| Formula | Space group | System | measured | Method | Atomic volume [Å³/atom] |
|---|---|---|---|---|---|
| orthorhombic BiSbO4 | Cmmm | - | BiSbO4 (C2/c): volume 12.86 Å³/atom (293 K, diffraction) | r²SCAN | 14.3 |
| VCrN | P-31m | - | - | SevenNet-l3i5 (machine-learned potential) | 10.1 |
| monoclinic Ti2NbAl9 | C2/m | (001) in-plane biaxial strain of +2% | - | r²SCAN | 16.1 |
| rhombohedral Co3Ni2AgSb6 | R-3 | - | - | r²SCAN | 17.8 |
| monoclinic RuPd5 | C2/m | - | - | r2SCAN-L | 15.0 |
| trigonal Ga8N4As3Sb | P3m1 | - | - | r²SCAN | 17.4 |
| tetragonal Nb2MnFeIr2Al2 | P-4m2 | (001) in-plane biaxial strain of +1.5% | - | r²SCAN | 14.8 |
| tetragonal WMo4Ge3 | I4/mcm | - | - | PET-MAD-S 1.6 (machine-learned potential) | 15.1 |
| Ti2CrRuN4 | P3m1 | - | - | r²SCAN | 9.3 |
| orthorhombic Sr2SnSb2 | Cmc21 | - | - | vdW-DF-cx | 34.1 |
| Be6CdHgSe8 | F-43m | - | - | MACE-MPA-0 (machine-learned potential) | 20.5 |
| tetragonal Fe6SnSi | P4/mmm | - | - | GGA-PBEsol | 11.9 |
| tetragonal NbAg4 | I4/m | - | - | r2SCAN-L | 17.6 |
| tetragonal PtS | P42/m | (100) in-plane biaxial strain of +2% | unstrained PtS (P42/mmc): volume 18.36 Å³/atom (diffraction) | PET-OMAD-S (machine-learned potential) | 17.1 |
| monoclinic C4H9PO4Se | Pc | - | - | rVV10 | 11.2 |
| La4NiPt3Sn2 | Cm | +1% biaxial strain in the (010) plane | - | GGA-PBEsol | 23.9 |
| triclinic KPH | P1 | [100] axis strained uniaxially by +3% | - | r²SCAN | 25.7 |
| Hg6S4SeTe | P3m1 | -1% uniaxial strain along [11-20] | - | LDA | 26.7 |
| Ti2MoGe6 | C222 | - | - | LDA | 14.9 |
| Ba2WInO6 | Fm-3m | - | - | rSCAN | 14.1 |
| rhombohedral MoPd3 | R-3m | - | - | HSE | 14.9 |
| trigonal TiMo3Se2Te6 | P3m1 | (0001) in-plane biaxial strain of -1.5% | - | rev-vdW-DF2 | 23.9 |
| monoclinic Zn2SSe | Cm | [100] axis strained uniaxially by +1% | - | GGA-PBEsol | 20.9 |
| trigonal Ag2Mn2TiSe6 | P-31m | - | - | MACE-MPA-0 (machine-learned potential) | 21.4 |